Formula & Space group & System & expt. & Functional & Remark & Result \\
\hline
Th2ZrO6 & P-3m1 & - & - & DFT (r2SCAN) & doubtful & conduction-band effective mass 1.59 m_e \\
C8H4N2 & P21/c & - & a = 3.868, b = 7.08, c = 12.127 Å (single crystal, 293 K, single-crystal diffraction, on the paper's own axes) & HSE06+D3 & - & lattice parameter a 3.918 Å; lattice parameter b 6.960 Å; c 11.88 Å; theoretical density 1.332 g/cm^3; average distance from each atom to its closest neighbor 1.147 Å; angle β between the conventional lattice vectors a and c 99.40 deg \\
Al4NPAs2 & P-4m2 & - & - & GFN1-xTB (tight binding) & - & volume 18.7 Å³ per atom \\
SrCu2GeSb2 & P-3m1 & biaxial ε∥ = +1%, (0001) plane & - & optB88-vdW & - & theoretical bandgap 0.00 eV \\
Ca2Cr2O5 & P4/mmm & - & - & MACE-MPA-0 (machine-learned potential) & not the ground state & G_VRH 48.61 GPa; E_Hill 129.7 GPa; second-order elastic constant C11 226.4 GPa; second-order elastic constant C12 174.7 GPa; second-order elastic constant C13 66.65 GPa; second-order elastic constant C33 163.3 GPa \\
Pt2Si & Fm-3m & - & Pt2Si (I4/mmm): formation enthalpy = -190 kJ/mol (298.15 K, calorimetry) & DFT-LDA & - & E_f -0.71 eV atom⁻¹ \\
VMo2TaSe8 & P3m1 & - & - & hybrid DFT (HSE06) & doubtful: it includes the strain energy of another functional's geometry & E_f -0.82 eV atom⁻¹ \\
HfPt2S2Se4 & Cm & - & - & r2SCAN+D3(BJ) & - & conduction-band effective mass 0.43 m_e \\